DFT results

When Sc (Fm-3m) is measured, the volume is 23.41 Å³/atom (diffraction). Calculations on scandium (Fm-3m) with r²SCAN yield an average volume per atom of 25.1 Å³ per atom.
Calculations on RuCu (R-3m) with PBE yield an average volume per atom of 13.2 Å³ per atom.